Calculated properties

We ran PBEsol+SOC on P_O in Li2O (#136) (on 1 of 8 sublattice sites) (remark: doubtful: the moment doesn't fit the electron count, so bands are partly filled on this k-mesh) and found that its calculated largest gap near EF is 1.424 eV and its calculated electronic gap between occupied and empty levels is 0.000 eV. In the lab, undoped Li2O (Fm-3m) shows a band gap of 8.0 eV.